How well do first-principles methods describe C2H6O2N4 (P21/c)?

Volume: expt.: 7.96 Å³/atom (296 K, diffraction); 8.79 Å³/atom (293 K, diffraction) | calculated: HSE06+D3 8.259 Å³/atom; r2SCAN+rVV10 7.8 Å³/atom; rVV10 8.301 Å³/atom; r2SCAN+D3(BJ) 8.138 Å³/atom